Computed values

As measured, BiCrO3 (C2/c) has a band gap of 2.7 eV (approximate value). With HSE06, we obtain for BiCrO3 (R3c) a computed band gap E_g of 3.46 eV.
Calculations on Cu2BaGeS3Se (P1) with AK13 yield a computed band gap E_g of 1.25 eV.
With r²SCAN+rVV10, we obtain for Sn2Pb3SeTe4 (R3m) (remark: without LO-TO splitting) a top zone-centre optical mode of 136 cm⁻¹.
With PET-MAD-S 1.6 (machine-learned potential), we obtain for Sr3AsClBr2 (P4/mmm) a formation energy per atom of -2.26 eV per atom.
With PBEsol, we obtain for TiLi2O3 (Cmmm) (on the lattice of Li2ZrO3) a lowest q = 0 optical phonon frequency ν_opt (minus sign if imaginary) of -350.6 cm⁻¹.
Calculations on Ga2LaBaGe2 (P-3m1) with PET-OMat-S (machine-learned potential) yield a lowest q = 0 optical phonon frequency ν_opt (minus sign if imaginary) of 80.16 cm⁻¹.
With rVV10, we obtain for HgI (Cmme) a near-Fermi-level density of states (DOS, window half-width ≈ 0.2 eV) of 0.872 states/eV per atom and a mean Fermi velocity ⟨v_F⟩ of 3.197 10⁵ m/s.
In the lab, Ni2P (P-62m) shows a band gap of 0 eV (metallic, no gap). With HISS, we obtain for hexagonal Ni2P a computed band gap E_g of 0.00 eV.
Calculations on Al2GaScN4 (Cmmm) (+0.75% uniaxial strain along [100]) with B1WC yield a computed band gap E_g of 3.37 eV.
Calculations on B4P2AsSb (P-4m2) (-4.5% uniaxial strain along [001]) with TM yield a strain-induced change in total energy of 20.90 meV atom⁻¹ and a longitudinal stress in uniaxial tension (+) or compression (−) of -10.68 GPa.
With PBEsol, we obtain for InPdLaSr (F-43m) a lowest q = 0 optical phonon frequency ν_opt (minus sign if imaginary) of 28.53 cm⁻¹.
Measurements on unstrained Ta (Im-3m) find a volume of 18.01 Å³/atom (diffraction). Calculations on α-Ta (-1% uniaxial strain along [001]) with BEEF-vdW yield a volume per atom of 18.3 Å³/atom.
Calculations on Sr2KO6I (R-3) with PBEsol+D3(BJ) yield a volume per atom of 14.8 Å³/atom.
With SOGGA11, we obtain for ScBiSe (I4/mmm) (remark: without LO-TO splitting) a top zone-centre optical mode of 224 cm⁻¹.
Calculations on MgRuPtAl (F-43m) with PBEsol yield a computed band gap E_g of 0.00 eV.
Calculations on Sr2HFCl2 (P-4m2) with AM05 yield a mean high-frequency relative permittivity of 3.255, a long-wavelength refractive index n_∞ averaged over polarisation directions of 1.804 and a birefringence (n_e − n_o) of 0.005.
With r2SCAN, we obtain for HfGe (P63/mmc) (remark: doubtful) a ħω_p,ab of 2.470 eV.
With HSE06, we obtain for RbFr2H3 (I4/mmm) (-2% biaxial strain in the (100) plane) a computed band gap E_g of 3.03 eV.
Calculations on BiInK2Cl6 (R3) with PBEsol yield a formation energy per atom of -1.41 eV per atom.
With N12-SX, we obtain for HgPbSe2 (P-4m2) an energy relative to the composition-weighted average of HgSe and PbSe in their F-43m forms of 38.26 meV atom⁻¹.
With PBEsol, we obtain for Mn3FeAl4 (P4/mmm) (+3% biaxial strain in the (110) plane) a volume per atom of 12.7 Å³/atom.
Calculations on NbVSe5 (Pnma) with HSE06 yield a computed band gap E_g of 0.00 eV.
Calculations on NbRuPdCu (Pmmm) with PBEsol yield a formation energy per atom of -0.22 eV per atom.
Calculations on Al3Mo4Ti (I4/mmm) (on the lattice of TiCu4Al3) with HSE06 (remark: doubtful: it relaxed to a cell whose proportions differ from the given one's by over 8%) yield a lowest q = 0 optical phonon frequency ν_opt (minus sign if imaginary) of -106.7 cm⁻¹.